First-principles data

Calculations on ordered In0.75Al0.25P0.5Sb0.5 [Cm] with HSE06 yield a volume per atom of 28.5 Å^3/atom.
Calculations on PbGe2 [Imm2] with r2SCAN+SOC yield a volume per atom of 28.5 Å^3/atom.
Calculations on Hg1 Y1 [Pm-3m] with PBEsol yield a volume per atom of 24.7 Å^3/atom. In experiments on Hg1 Y1 (Pm-3m), the volume is 24.92 Å³/atom (diffraction).
With HSE06, we obtain for ordered CaS0.5Te0.5 [R3m] a volume per atom of 37.3 Å^3/atom.
Calculations on Ag1 Ge1 Rh1 S4 [Imma] with PET-OMAD-S (machine-learned potential) yield a volume per atom of 18.4 Å^3/atom.
With HISS, we obtain for Co2 Ni1 Pt3 Sc6 [I4mm] (remark: doubtful) a volume per atom of 17.1 Å^3/atom.
With PBEsol, we obtain for Co2 Ni1 Ru1 Si8 [P4/mmm] a volume per atom of 13.2 Å^3/atom.
Calculations on iron tetrafluoride [Cmmm] with rVV10 (remark: not the ground state; doubtful: two programs disagree under rVV10) yield a volume per atom of 12.6 Å^3/atom.